Q: What does HSE06 give for KGaAl2SnP4 (P63mc, #186) (temperature: 300)?
A: The κL along c at room temperature (HSE06, phonon BTE) is 1.81 W m-1 K-1.

Q: What does r2SCAN give for the (111) surface of Mo (Im-3m)?
A: The E_vac − EF is 4.01 eV.
As measured, the (111) surface of Mo (Im-3m) has a work function of 4.4 eV (single crystal, (111) face, thermionic emission).

Q: What does r2SCAN give for GdMgRuB6 (Pbam, #55) (temperature: 300) (remark: without scattering by spins)?
A: The r2SCAN Boltzmann-transport lattice thermal conductivity κl along the best-conducting direction at room temperature is 40.38 W m-1 K-1, the isotopically pure average lattice thermal conductivity at room temperature (r2SCAN, BTE) is 35.61 W m-1 K-1, the a-axis lattice thermal conductivity at room temperature (r2SCAN, phonon BTE) is 26.79 W m-1 K-1, the r2SCAN lattice thermal conductivity κL in the b direction at room temperature from the phonon Boltzmann equation is 27.14 W m-1 K-1 and the phonon thermal conductivity along the c axis at room temperature from r2SCAN Boltzmann transport calculations is 40.38 W m-1 K-1.

Q: What does r2SCAN give for alpha-quartz silica (P3221, #154)?
A: The bulk modulus B0 is 38 GPa.
In the lab, it shows a bulk modulus of 37 GPa (α-quartz).